Task: estimate the HSE06@PBE result for the orthorhombic ordered Si0.5Ge0.5 (010) surface [Pmm2] (21.8 Å film, hydrogen-capped).
Answer: ionization potential 4.82 eV

Task: estimate the PBEsol+D3(BJ) result for the orthorhombic Cd3SeTe2 (010) surface [Imm2] (6.7 Å film).
Answer: ionization potential 5.45 eV

Task: estimate the PBE result for the trigonal Hg2S2SeZn (11-20) surface [P3m1] (4.2 Å film).
Answer: ionization potential 5.75 eV

Task: estimate the PBEsol result for the tetragonal BaCdFP (100) surface [P4/nmm] (13.1 Å film).
Answer: ionization potential 3.62 eV

Task: estimate the r²SCAN+rVV10 result for an ultrathin sheet of monoclinic BiSbTe3 [C2/m] (2 layers).
Answer: ionization potential 4.91 eV

Task: estimate the HSE06@PBE result for an ultrathin sheet of orthorhombic HgO4S [Pmn2_1] (1 layer).
Answer: ionization potential 8.68 eV

Task: estimate the vdW-DF-cx result for the zinc-blende Sn0.5Ge0.5 (110) surface (10.8 Å film, hydrogen-capped).
Answer: ionization potential 4.49 eV

Task: estimate the HSE06 result for the trigonal ordered Mg0.5Cd0.25Zn0.25O (11-20) surface [P3m1] (8.4 Å film).
Answer: ionization potential 6.67 eV

Task: estimate the PBE result for the monoclinic ordered Ga0.75Al0.25N (010) surface [Cm] (8.0 Å film).
Answer: ionization potential 5.74 eV

Q: What does PBEsol give for the (010) surface of Cd4SeTe3 [Cm] (4.6 Å film)?
A: The ionization potential is 5.64 eV.

As measured, OSn (P4/nmm) has an ionisation energy of 4.65 eV (film, p-type, measured in air, photoelectron spectroscopy in air).
Task: estimate the HSE06@PBE result for an ultrathin sheet of orthorhombic OSn [Pmn2_1] (3 layers).
Answer: ionization potential 5.66 eV

Task: estimate the AM05 result for the orthorhombic O5Ta2 (010) surface [Cmmm] (13.1 Å film).
Answer: ionization potential 5.31 eV

Q: What does HSE06 give for the trigonal ordered Ge0.75Si0.25 (11-20) surface [P3m1] (8.0 Å film, hydrogen-capped)?
A: The ionization potential is 5.13 eV.

Task: estimate the vdW-DF-C09 result for the trigonal ordered Sc0.5Ga0.5N (11-20) surface [P3m1] (6.8 Å film).
Answer: ionization potential 4.37 eV

Task: estimate the PBEsol result for the (11-20) surface of AlGaMgO4 [R3m] (4.7 Å film).
Answer: ionization potential 6.50 eV

Q: What does RPBE give for the corundum-type In2S3 (0001) surface (5.9 Å film)?
A: The ionization potential is 5.80 eV.

Task: estimate the PBEsol result for the monoclinic AlO4Ta (100) surface [C2/m] (11.6 Å film).
Answer: ionization potential 7.68 eV

Q: What does PBE give for an ultrathin sheet of hexagonal SeTeW [P6_3mc] (1 layer) (remark: doubtful)?
A: The ionization potential is 5.27 eV.

Q: What does LDA give for the alpha-quartz GeO2 (0001) surface [P3_221] (11.3 Å film)?
A: The ionization potential is 8.52 eV.

Experimentally, the (10-10) surface of OZn (P63mc) has an ionisation energy of 8 eV ((10-10) face).
Task: estimate the PBE0@PBE result for the wurtzite OZn (10-10) surface (11.4 Å film).
Answer: ionization potential 7.77 eV

Q: What does LDA give for the beta-N4Si3 (0001) surface (5.9 Å film)?
A: The ionization potential is 6.40 eV.

As measured, S2Sn (P-3m1) has an ionisation energy of 6.44 eV (single crystal, 300 K, slight surface contamination, possible band bending, XPS).
Task: estimate the HSEsol result for an ultrathin sheet of 4H-S2Sn (3 layers).
Answer: ionization potential 7.28 eV

Q: What does PBE give for the vacancy-ordered double perovskite Cl6Cs2Hf (111) surface (17.8 Å film)?
A: The ionization potential is 6.80 eV.

Task: estimate the PBEsol result for the hexagonal In2PSbSr (11-20) surface [P6_3mc] (8.8 Å film).
Answer: ionization potential 3.69 eV